Calculated properties

Crystal & Space group & Method & Remark & Average volume per atom [Å3/atom] & observed \\
\hline
TiW4 & Fmmm & PBEsol & - & 15.7 & - \\
SnPbSi3Ge5 & Cm & PBEsol & - & 24.3 & - \\
AgCu2Sn & P2_1/m & PBE & - & 16.3 & - \\
gallium arsenide (GaAs) & - & rSCAN & - & 22.9 & volume 22.59 Å³/atom (diffraction) \\
Mn2CoZnF8 & P2/m & PBE & - & 12.9 & - \\
In3Al2GaP3As3 & P31m & PBE & - & 24.9 & - \\
Ba2SrSi6 & P-3m1 & PBEsol & - & 23.9 & - \\
rock-salt lead selenide & Fm-3m & GFN1-xTB (tight binding) & - & 26.0 & volume 28.71 Å³/atom (diffraction) \\
nickel subsulfide (Ni3S2) & R32 & PBE & - & 13.6 & volume 13.60 Å³/atom (diffraction) \\
FeTeO4F & C2/c & r2SCAN & not the ground state & 14.0 & - \\
KScNb2O6 & P4/mmm & PBE & - & 12.8 & - \\
HfZrSi2O8 & I-4m2 & PBE & - & 11.1 & - \\